Calculated properties

alpha-BiFeO3, at 8 GPa
functional: DFT-PBE
largest spin moment on one atom: 3.451 μB
expt.: BiFeO3 (R3c) at ambient pressure: ordered moment = 3.75 μB (for Fe)

Ba3B2Mn3O12 in P-62m
functional: DFT-r2SCAN
largest spin moment on one atom: 2.930 μB

LiNiOF in P4/nmm
functional: DFT-r2SCAN
largest spin moment on one atom: 1.690 μB

KBaCoO3 in Cmce
functional: DFT-r2SCAN
largest spin moment on one atom: 2.790 μB

ScMn4AlO7 in P6_3/mmc
functional: PBE+U
largest spin moment on one atom: 4.560 μB

Fe2AgF6 in P4_2nm
functional: DFT-r2SCAN
largest spin moment on one atom: 4.150 μB

EuGa4 in I4/mmm, +4.5% biaxial strain in the (001) plane, other dimensions held
functional: DFT-PBE
largest spin moment on one atom: 6.583 μB
energy relative to the unstrained cell: 25.07 meV/atom
mean in-plane stress, positive in tension: 3.992 GPa

MoVN2 in P4/mmm
functional: DFT (LDA)
remark: doubtful
largest spin moment on one atom: 0.000 μB

AgFeF3 in Pnma
functional: DFT-r2SCAN
largest spin moment on one atom: 3.690 μB

Sr2GeReO6 in P-3m1
functional: r2SCAN+rVV10
remark: not the ground state
largest spin moment on one atom: 1.437 μB

Ba2La2Ni4O11 in Cmmm
functional: DFT-r2SCAN
largest spin moment on one atom: 1.100 μB

RbK2Mn2F7 in I4/mmm, +1% biaxial strain in the (001) plane
functional: PBE0
remark: not the ground state
largest spin moment on one atom: 4.239 μB

K2Sb2Ni2O7 in P-3m1
functional: DFT-r2SCAN
largest spin moment on one atom: 1.850 μB

Sr2NiTeO6 in I4/m
functional: PW91+U
remark: not the ground state
largest spin moment on one atom: 1.815 μB

Sr2CuWO6 in I4/m
functional: AM05
largest spin moment on one atom: 0.454 μB
expt.: ordered moment = 0.57 μB (for Cu, at 3 K, by neutron diffraction, on a powder)

Li2NiW2O8 in P-1, -1.5% biaxial strain in the (010) plane
functional: DFT-HSE06
largest spin moment on one atom: 1.715 μB
expt.: Li2NiW2O8 (P-1): ordered moment = 1.8 μB (for Ni, at 1.5 K, by neutron diffraction, on a powder)

MoFe3B3 in Cmcm
functional: DFT-PBE
largest spin moment on one atom: 1.800 μB

P2TaOsO8 in I-4
functional: DFT-PBE
largest spin moment on one atom: 3.288 μB

CrFeTeO6 in P42nm
functional: DFT-r2SCAN
largest spin moment on one atom: 4.130 μB

MnFe2Al2O7 in Cc
functional: PBE+U
largest spin moment on one atom: 4.620 μB

RuBiO3 in R-3
functional: optB88-vdW
largest spin moment on one atom: 0.804 μB

Co3PO7 in R3m
functional: DFT-r2SCAN
largest spin moment on one atom: 2.910 μB

CoRhO3 in Cmcm
functional: DFT-r2SCAN
largest spin moment on one atom: 2.680 μB

MnS in Cmc2_1, -0.75% uniaxial strain along [100]
functional: DFT-PBEsol
largest spin moment on one atom: 3.769 μB
energy relative to the unstrained cell: 0.240 meV/atom
uniaxial stress, positive in tension: -0.432 GPa
expt.: unstrained MnS (α, Fm-3m): ordered moment = 5 μB (for Mn, 4.2 K)